Calculated properties

monoclinic ordered PbSe0.875Te0.125 (C2/m, #12), +2% biaxial strain in the (100) plane, other dimensions held / HSEsol / theoretical smallest direct gap 0.752 eV
tetragonal BaTi3O6 (P4/mmm, #123), at 3 GPa / PBEsol / net moment 0.2 μB/atom
tetragonal perovskite SrRuO3 (I4/mcm, #140) / r2SCAN / lattice constant a 5.525 Å / lattice constant c 7.986 Å / density 6.449 g/cm³ / mean distance to the nearest neighbour 2.102 Å / shortest distance from Sr to its first shell of neighbours 2.564 Å / longest distance from Sr to its first shell of neighbours 3.044 Å; vs lab value: SrRuO3 (orthorhombic, Pnma): density = 6.484 g/cm³
tetragonal RuAl2 (I4/mmm, #139), at 4 GPa / PBE / change in volume -2.240 %
pyrochlore La2Ti2O7 (Fd-3m, #227) / HSEsol / theoretical smallest direct gap 4.373 eV; vs lab value: La2Ti2O7 (monoclinic perovskite, P21): band gap = 3.8 eV
trigonal ScF3 (P-3m1, #164), at 12 GPa / PBEsol (remark: without LO-TO splitting) / top optical phonon 524 cm-1; vs lab value: ScF3 (Pm-3m) at ambient pressure: highest zone-centre phonon = 520 cm⁻¹ (powder, infrared absorption band)
CoNi3Ge2Si2 (Pm) / PET-OMat-S (machine-learned potential) / energy of formation -0.4 eV/atom
rhombohedral Bi3Sb2Te5 (R-3m, #166), +2% uniaxial strain along [0001], other dimensions held / PBEsol / mean distance to the nearest neighbour 3.172 Å / shortest distance from Te to its first shell of neighbours 3.134 Å / longest distance from Te to its first shell of neighbours 3.229 Å
tetragonal AlSnTe2 (P4/mmm, #123) / PET-OMat-S (machine-learned potential) / energy of formation -0.2 eV/atom
trigonal Ge3C (P3m1, #156) / PBE / lowest optical phonon at the zone centre (negative if imaginary) -315.5 cm⁻¹
tetragonal BaPbZr2O6 (I4mm, #107) / PBEsol / energy of formation -3.0 eV/atom
cubic Co3NiSi8 (Pm-3m, #221), -1% uniaxial strain along [110] / LDA / density of states within about 0.4 eV of the Fermi level 0.295 states/eV per atom
monoclinic SrSeO3 (P2_1/m, #11) / r²SCAN+rVV10 / theoretical band gap 4.2 eV
tetragonal NaYBi6 (P4/mmm, #123) / PBE / density of states within about 0.2 eV of the Fermi level 0.479 states/eV per atom
orthorhombic Ti2VMoSi4 (Pmm2, #25) / PET-OMAD-S (machine-learned potential) (remark: doubtful: it relaxed to a cell whose proportions differ from the given one's by over 8%; without LO-TO splitting) / top optical phonon 449 cm-1
tetragonal FeSi2 (P4/mmm, #123), +1.5% uniaxial strain along [100], other dimensions held / LAK / density of states within about 0.2 eV of the Fermi level 0.325 states/eV per atom / mean Fermi velocity 2.600 10⁵ m/s / energy relative to the unstrained cell 3.042 meV/atom / uniaxial stress, positive in tension 5.369 GPa
trigonal CaCd2As2 (P-3m1, #164), -1.5% biaxial strain in the (0001) plane, other dimensions held / PBE / energy relative to the unstrained cell 5.428 meV/atom / mean in-plane stress, positive in tension -2.153 GPa
Ta2O5 (Pmmn), at 3 GPa / PBE (remark: without LO-TO splitting) / top optical phonon 996 cm-1
tetragonal BiOCl (P4/nmm, #129), -2% uniaxial strain along [001] / PBE+D3(BJ) / volume 18 Å³/atom; vs lab value: unstrained BiOCl (P4/nmm): volume = 18.59 Å³/atom (diffraction)
rhombohedral PdNiSi4 (R-3m, #166) / PBEsol (remark: doubtful: it includes the strain energy of another functional's geometry) / energy of formation -0.3 eV/atom
NiFe3O6 (R3) / r2SCAN / net moment 1.2 μB/atom
trigonal Pr2CN2O2 (P-3m1, #164), -0.75% uniaxial strain along [11-20] / SevenNet-0 (machine-learned potential) / energy relative to the unstrained cell 0.289 meV/atom / uniaxial stress, positive in tension -0.758 GPa
monoclinic FePb2TaO6 (C2/m, #12) / r2SCAN / energy of formation -2.0 eV/atom
trigonal RuNi2Si6 (P-3m1, #164) / MACE-MPA-0 (machine-learned potential) / bulk modulus 156 GPa
HfMoSe5 (I4mm), at 1 GPa / PBEsol / density of states within about 0.2 eV of the Fermi level 0.612 states/eV per atom
MoSSe (P-6m2), +2% biaxial strain in the (0001) plane / LDA (remark: without LO-TO splitting) / top optical phonon 452 cm-1; vs lab value: MoSSe (Janus 2H-type monolayer, P3m1): highest zone-centre phonon = 441 cm⁻¹ (monolayer, 298 K, Raman)
high quartz (SiO2), +4.5% biaxial strain in the (0001) plane, other dimensions held / PBEsol / mean electron mass 0.50 m_e; vs lab value: SiO2 (amorphous): electron mass = 0.5 m_e (film, tunnelling effective mass, thermally grown thin oxide, Fowler-Nordheim tunnelling)
tetragonal Sn3MgO4 (P4mm, #99) / rVV10 / volume 18 Å³/atom
tetragonal NaBiSSe (I4_1md, #109), -1% biaxial strain in the (110) plane / PBE / strain normal to the (110) plane 0.719 %
tetragonal CaTiO2S (P4/mmm, #123) / MACE-MPA-0 (machine-learned potential) / bulk modulus 125 GPa
cubic Rb4ZrSe4 (P-43m, #215), -2% biaxial strain in the (110) plane / PBEsol / volume 36 Å³/atom
monoclinic Ag5Ti2F13 (C2/m, #12), +1.5% biaxial strain in the (001) plane, other dimensions held / RPBE (remark: doubtful) / hole mass (harmonic mean over directions) 4.088 m_e